Computed values

We ran MACE-MPA-0 (machine-learned potential) on tetragonal NbTiN$_{2}$ (P4/mmm) (+2% biaxial strain in the (100) plane, other dimensions held) and found that its strain energy E$_{s}$ is 15.09 meV/atom and its average in-plane normal stress (+ tensile, − compressive) is 11.11 GPa. When rhombohedral Pb$_{5}$Sn$_{2}$S$_{5}$Se$_{2}$ (R3m) (-1.5% biaxial strain in the (10-10) plane) is calculated with PET-OMAD-S (machine-learned potential), the strain energy E$_{s}$ is 2.362 meV/atom and the average in-plane normal stress (+ tensile, − compressive) is -0.991 GPa. When orthorhombic antimony trioxide (Pccn) (+1% biaxial strain in the (010) plane) is calculated with PBEsol, the cell length a is 4.979 angstrom, the lattice parameter b is 12.34 angstrom, the unit-cell parameter c is 5.462 angstrom, the ρ is 5.770 g/cm³, the mean distance to the closest neighbouring atom is 2.023 angstrom and the shortest Sb nearest-neighbour distance is 2.014 angstrom. In experiments on Sb2O3 (beta, orthorhombic valentinite, Pccn), a = 4.891, b = 12.43, c = 5.406 Å (20 K, powder neutron diffraction, on the paper's own axes). In experiments on unstrained Sb2O3 (valentinite, Pccn), the density is 5.79 g/cm³. When HfZrN2 (P-6m2) (+3% biaxial strain in the (0001) plane, other dimensions held) is calculated with r2SCAN, the density of electronic states g(E) within roughly 0.4 eV on either side of the Fermi level is 0.236 states/eV per atom. When rhombohedral InAlPSb (R3m) (+2.4% biaxial strain in the (0001) plane) is calculated with LDA, the calculated E$_{g}$ is 0.00 eV. When rhombohedral ScGaO$_{3}$ (R3c) is calculated with PBEsol, the modulus of rigidity (Hill average) is 77.81 GPa, the modulus of elasticity (Hill average) is 205.1 GPa, the elastic constant C$_{11}$ is 329.2 GPa, the elastic constant C$_{12}$ is 171.8 GPa and the elastic constant C$_{13}$ is 116.3 GPa. When rhombohedral TiYLu$_{2}$O$_{6}$ (R32) is calculated with PBEsol, the largest single-site spin moment (m$_{max}$) is 0.762 Bohr magnetons. We ran PET-OMAD-S (machine-learned potential) on rhombohedral Sn$_{2}$GeSi (R3m) and found that its modulus of rigidity (Hill average) is 25.26 GPa, its modulus of elasticity (Hill average) is 65.41 GPa, its elastic constant C$_{11}$ is 92.08 GPa, its elastic constant C$_{12}$ is 36.57 GPa, its elastic constant C$_{13}$ is 30.95 GPa and its elastic constant C$_{33}$ is 96.98 GPa.